First-principles data

- SrIn2P2 (R-3m): PBEsol elastic constant C33 103.2 GPa, elastic constant C44 33.21 GPa, Poisson's ratio (Hill average) 0.240, longitudinal speed of sound in a polycrystal 4.595 km/s, transverse speed of sound in a polycrystal 2.687 km/s, elastic Debye temperature 300.3 K
- GaN: PBEsol elastic constant C33 383.1 GPa, elastic constant C44 92.13 GPa, Poisson's ratio (Hill average) 0.259, Vickers hardness (empirical estimate) 16.34 GPa, longitudinal speed of sound in a polycrystal 7.374 km/s, transverse speed of sound in a polycrystal 4.205 km/s [experimental value: C33 398 GPa (wurtzite), C44 105 GPa (wurtzite), Poisson's ratio 0.23 (biaxial strain, survey of literature data, x-ray lattice strain), nanoindentation hardness 15.5 GPa (wurtzite, 300 K), longitudinal speed of sound 7.799 km/s (single crystal, average of measured single-crystal elastic constants), transverse speed of sound 4.44 km/s (from the single-crystal elastic constants)]
- K2ZnSiTe4 (I-42m): PBEsol elastic constant C33 57.86 GPa, elastic constant C44 10.19 GPa, highest zone-centre vibration of the computed cell 345.4 cm⁻¹, Poisson's ratio (Hill average) 0.257, longitudinal speed of sound in a polycrystal 2.826 km/s, transverse speed of sound in a polycrystal 1.615 km/s
- Rb2AuH5 (I4mm): PBEsol elastic constant C33 21.15 GPa, elastic constant C44 7.00 GPa, Poisson's ratio (Hill average) 0.285, longitudinal speed of sound in a polycrystal 2.340 km/s, transverse speed of sound in a polycrystal 1.283 km/s, elastic Debye temperature 158.8 K
- TaCu3Al2 (P4/mmm): PBEsol elastic constant C33 197.1 GPa, elastic constant C44 123.8 GPa, Drude plasma energy (mean over directions) 5.543 eV, Drude plasma energy (in the basal plane) 6.212 eV, Drude plasma energy (along c) 3.872 eV, resistivity times mean free path, ρλ (mean over directions) 12.15 10⁻¹⁶ Ω m²
- ordered CdS0.75Te0.25 (P-4m2): PBEsol elastic constant C33 64.63 GPa, elastic constant C44 21.76 GPa, Poisson's ratio (Hill average) 0.368, longitudinal speed of sound in a polycrystal 3.837 km/s, transverse speed of sound in a polycrystal 1.756 km/s, elastic Debye temperature 196.7 K
- ordered Cs1.5Li0.5Mo0.5W0.5O4 (P3m1): PBEsol elastic constant C33 34.16 GPa, elastic constant C44 3.52 GPa, Poisson's ratio (Hill average) 0.335, longitudinal speed of sound in a polycrystal 2.518 km/s, transverse speed of sound in a polycrystal 1.254 km/s, elastic Debye temperature 153.9 K
- SnPtS2Se2 (P-3m1): rev-vdW-DF2 elastic constant C33 29.20 GPa, elastic constant C44 15.26 GPa, Poisson's ratio (Hill average) 0.272
- KLaZr2O6 (P4/mmm): PBEsol elastic constant C33 347.8 GPa, elastic constant C44 68.32 GPa, Poisson's ratio (Hill average) 0.280, longitudinal speed of sound in a polycrystal 7.198 km/s, transverse speed of sound in a polycrystal 3.982 km/s, elastic Debye temperature 549.4 K
- ordered LiIn0.5Al0.5Se2 (I-4): PBEsol elastic constant C33 49.84 GPa, elastic constant C44 22.88 GPa, Poisson's ratio (Hill average) 0.317, longitudinal speed of sound in a polycrystal 3.734 km/s, transverse speed of sound in a polycrystal 1.933 km/s, elastic Debye temperature 222.4 K
- Zr3PtCu2Al3 (P-62m): PBEsol elastic constant C33 219.4 GPa, elastic constant C44 103.5 GPa, Poisson's ratio (Hill average) 0.271, longitudinal speed of sound in a polycrystal 5.726 km/s, transverse speed of sound in a polycrystal 3.211 km/s, elastic Debye temperature 416.9 K
- Sc2N (P63mc): PBEsol elastic constant C33 193.0 GPa, elastic constant C44 28.06 GPa, Drude plasma energy (mean over directions) 2.977 eV, Drude plasma energy (in the basal plane) 3.293 eV, Drude plasma energy (along c) 2.213 eV, resistivity times mean free path, ρλ (mean over directions) 15.07 10⁻¹⁶ Ω m²